DFT results

Mn2V3AlS8 (#166) was studied in r²SCAN, where its maximum local spin moment equals 4.236 μB.

Within DD-RSH-CAM, Fe-langasite Sr3Fe3Si2NbO14 (spins parallel) (remark: doubtful: differences from other cells or methods may come from unequal k-meshes, smearings or other settings) is found to have a maximum local spin moment of 4.395 μB. In the lab, Sr3Fe3Si2NbO14 (P321) shows an ordered moment of 3.87 μB (for Fe, 1.8 K, neutron powder diffraction).